DFT results

PdTeSe (P21/c), +1.6% uniaxial strain along [010], other dimensions held by v2-sregTM => near-Fermi-level density of states (DOS, window half-width ≈ 0.4 eV) 0.540 states/eV per atom
AlB2-type ZrB₂ by LDA => near-Fermi-level density of states (DOS, window half-width ≈ 0.4 eV) 0.106 states/eV per atom
PtNiMo₂Ti₈ (I4/mmm), under biaxial strain of -0.75% in the (100) plane by PBEsol => near-Fermi-level density of states (DOS, window half-width ≈ 0.4 eV) 1.272 states/eV per atom, strain energy 1.150 meV atom⁻¹, ⟨σ_∥⟩ (tension positive) -1.577 GPa
SnGe₂Sb₂Te₆ (R3m), pressure: 6 GPa by MS-PBEl => near-Fermi-level density of states (DOS, window half-width ≈ 0.4 eV) 0.287 states/eV per atom
TaZrSi₂ (Pmc2₁) by TM => near-Fermi-level density of states (DOS, window half-width ≈ 0.4 eV) 0.440 states/eV per atom
ordered TaSnS₃.₅Se₀.₅ (P3m1), uniaxial strain ε = -0.75% along [11-20] by HSE06+D3(BJ) => near-Fermi-level density of states (DOS, window half-width ≈ 0.4 eV) 0.233 states/eV per atom, strain energy 0.468 meV atom⁻¹, stress along the uniaxial loading direction (positive for tension) -1.103 GPa
ordered YCoSi₀.₂₅Ge₀.₇₅ (I4mm) by LDA => near-Fermi-level density of states (DOS, window half-width ≈ 0.4 eV) 0.922 states/eV per atom
YZn₂Si₂ (P4/mmm) by SCAN => near-Fermi-level density of states (DOS, window half-width ≈ 0.4 eV) 0.299 states/eV per atom
Al₃BP₃Sb (Pmm2), cell parameters taken from Al₃BP₃As by HSE03+SOC => near-Fermi-level density of states (DOS, window half-width ≈ 0.4 eV) 0.054 states/eV per atom
BaAg2GeSi (Fmm2) by MS1 => near-Fermi-level density of states (DOS, window half-width ≈ 0.4 eV) 0.365 states/eV per atom
AuAg4Sb (P2/m) by PBEsol => near-Fermi-level density of states (DOS, window half-width ≈ 0.4 eV) 0.291 states/eV per atom, highest Gamma-point phonon wavenumber of the calculated cell 158.4 cm^-1
Cu3Rh (Immm) by AM05 => near-Fermi-level density of states (DOS, window half-width ≈ 0.4 eV) 0.866 states/eV per atom
W4Mo2C3Si3 (P3m1) by r2SCAN+SOC => near-Fermi-level density of states (DOS, window half-width ≈ 0.4 eV) 0.397 states/eV per atom
PdPt₂NiV₂ (Pmm2) by r2SCAN => near-Fermi-level density of states (DOS, window half-width ≈ 0.4 eV) 0.750 states/eV per atom, highest Gamma-point phonon wavenumber of the calculated cell 266.6 cm^-1, mixing energy relative to V₂Pt₃Pd and V₂Ni₃Pd in the Pmm2 structure -19.24 meV atom⁻¹
Mo₂H (I4₁/amd) by LDA => near-Fermi-level density of states (DOS, window half-width ≈ 0.4 eV) 0.737 states/eV per atom
Sc2FePd (P4/mmm) by vdW-DF-cx => near-Fermi-level density of states (DOS, window half-width ≈ 0.4 eV) 0.500 states/eV per atom
orthorhombic NiGe (Pnma) by rVV10 => near-Fermi-level density of states (DOS, window half-width ≈ 0.4 eV) 0.365 states/eV per atom
Hf2ZrSnSe8 (C2/m) by SOGGA => near-Fermi-level density of states (DOS, window half-width ≈ 0.4 eV) 0.217 states/eV per atom
D019 InNi₃ by HSE06 => near-Fermi-level density of states (DOS, window half-width ≈ 0.4 eV) 0.366 states/eV per atom, DOS spin polarization near E_F -23.28 %, maximum local spin moment 0.613 μB
AlAuLa (Imm2), cell parameters taken from LaZnAl by HSE06 => near-Fermi-level density of states (DOS, window half-width ≈ 0.4 eV) 0.486 states/eV per atom
Ga₄Mn (Im-3m), pressure: 8 GPa by HSE06 => near-Fermi-level density of states (DOS, window half-width ≈ 0.4 eV) 0.190 states/eV per atom, highest Gamma-point phonon wavenumber of the calculated cell 378.0 cm^-1, maximum local spin moment 2.534 μB [measured: Ga4Mn (cubic PtHg4 type, Im-3m) at ambient pressure: ordered moment 0.8 μB (for Mn, 1.5 K, neutron powder diffraction)]
ordered Pd₃AuZn₁.₅Cd₀.₅ (I4mm) by AM05 => near-Fermi-level density of states (DOS, window half-width ≈ 0.4 eV) 0.252 states/eV per atom
TiB (Cmcm) by HSE06 => near-Fermi-level density of states (DOS, window half-width ≈ 0.4 eV) 0.365 states/eV per atom
AgMn₃As (P-4m2) by r2SCAN+SOC => near-Fermi-level density of states (DOS, window half-width ≈ 0.4 eV) 0.601 states/eV per atom, maximum local spin moment 3.895 μB, largest orbital moment magnitude on any atom 0.007 μB
ordered HgSi₀.₂₅Ge₀.₇₅Te (P3m1) by r2SCAN+SOC (remark: doubtful) => near-Fermi-level density of states (DOS, window half-width ≈ 0.4 eV) 0.220 states/eV per atom
Ga₇P₂Bi₃Sb₂ (R3m) by vdW-DF2 => near-Fermi-level density of states (DOS, window half-width ≈ 0.4 eV) 0.106 states/eV per atom
AlCr₂B₂ MAB phase by PBEsol => near-Fermi-level density of states (DOS, window half-width ≈ 0.4 eV) 0.557 states/eV per atom
FeCaC (P4/nmm) by HSE06 => near-Fermi-level density of states (DOS, window half-width ≈ 0.4 eV) 0.235 states/eV per atom
Pb2Si2CGe3 (Cm) by PBEsol => near-Fermi-level density of states (DOS, window half-width ≈ 0.4 eV) 0.173 states/eV per atom, highest Gamma-point phonon wavenumber of the calculated cell 680.5 cm^-1
Hf₃WTe₈ (P-6m2) by rSCAN => near-Fermi-level density of states (DOS, window half-width ≈ 0.4 eV) 0.270 states/eV per atom
Cu₄MgP₂ (P4₂/mnm) by LDA => near-Fermi-level density of states (DOS, window half-width ≈ 0.4 eV) 0.167 states/eV per atom
Al₂CaGe₂ (C2/m) by r2SCAN => near-Fermi-level density of states (DOS, window half-width ≈ 0.4 eV) 0.080 states/eV per atom